CsScTe2 (P63/mmc), elements: metals / r²SCAN+rVV10 / formation energy E_f of the most favorable swap defect between two different elements 4.12 eV
As1 Mg1 Pd2 (Pnma) / r2SCAN / compression modulus 115 GPa
Lu2O2S (P-3m1) / HSE06 / calculated bandgap 4.2 eV [experimental value: band gap 4.48 eV (powder, diffuse reflectance)]
Co1 Re3 (P63/mmc), (0001)-oriented surface / r2SCAN / E_surf 2.9 J m⁻²
O7 Tm2 V2 (P-1) / r²SCAN+U / compression modulus 123 GPa
Cs1 F8 Ga3 (P4/nmm) / HSE06 / calculated bandgap 4.8 eV
Ru2TeS3 (R3) / r²SCAN+rVV10 / theoretical density 7.09 g/cm3 / ΔE vs. competing phases 100 meV atom⁻¹ / cohesive energy Ec 4.74 eV/atom
protoenstatite (magnesium metasilicate) / HSE06 / calculated smallest direct gap 6.63 eV / theoretical density 3.08 g/cm3 / ΔE vs. competing phases 7 meV atom⁻¹ [experimental value: density 3.1 g/cm³ (protoenstatite, theoretical density); MgSiO3 (enstatite, Pbca): band gap 8.8 eV (300 K, normal-incidence specular reflectance)]
Ba9In3O2 (P-3m1) / r2SCAN (remark: the magnetic order is undecided) / largest atomic magnetic moment 0.17 Bohr magnetons / saturation magnetisation μ_0M_s 0.05 T / absolute spin polarisation at the Fermi level 37 %
Ba1 Ca4 O14 Rb6 Zr3 (C2) / HSEsol / calculated smallest direct gap 4.67 eV / theoretical density 4.94 g/cm3 / ΔE vs. competing phases 42 meV atom⁻¹
Co1 Mg1 Os1 Ta1 (F-43m) / r2SCAN / largest atomic magnetic moment 1.02 Bohr magnetons / saturation magnetisation μ_0M_s 0.00 T / absolute spin polarisation at the Fermi level 0.00 % / energy of the lowest non-ferromagnetic order relative to the ferromagnetic state -27 meV per magnetic atom
Ca2Si5N8 (Pmn21) / r²SCAN+U, at the ground state's structure / estimated energy of the trivalent cerium 5d state below the bottom of the conduction band 1.07 eV
O6 P4 S1 (P21/c), (100)-oriented surface / r2SCAN (remark: on (100), next to P) / ΔE‡_diss from H2(g) (r²SCAN) 1.5 eV / r2SCAN energy of H2 fragments coadsorbed on neighboring sites 1.22 eV / r2SCAN transition-state energy for H2 dissociation 1.50 eV
Ag2 Cd1 Se2 Si1 Te2 (C2), (310)-oriented surface / r²SCAN+rVV10 / E_surf 0.4 J m⁻²
Cs1 Hf6 N12 Zr3 (P31m) / r2SCAN / theoretical density 7.70 g/cm3 / cohesive energy Ec 6.88 eV/atom / density of states at the Fermi level 0.212 per eV per atom
ordered CdTe0.8Se0.2 (P3m1) / HSE06 / calculated smallest direct gap 1.17 eV / calculated band gap with SOC 0.87 eV [experimental value: CdTe0.8Se0.2 (alloy, F-43m): band gap 1.43 eV (photoluminescence)]